First-principles data

| compound | space group | case | functional | remark | result | observed |
|---|---|---|---|---|---|---|
| rhombohedral Zn6InGa8 | R-3 | V_Ga^× defect (next to 6 Ga, 1 In and 3 Zn), relative to the pure elements, supercell of 30 atoms | hybrid DFT (HSE06) | doubtful: it includes the strain energy of another functional's geometry | defect formation energy -0.09 eV | - |
| tetragonal Zn3WN4 | I-42m | P_N defect, site fraction 1/16 | DD-RSH-CAM | - | computed widest gap in the density of states around E_F 2.607 eV; computed HOMO-LUMO energy gap ΔE_HL 2.607 eV | undoped Zn3WN4 (Pmn21): band gap 4.0 eV (powder, diffuse reflectance) |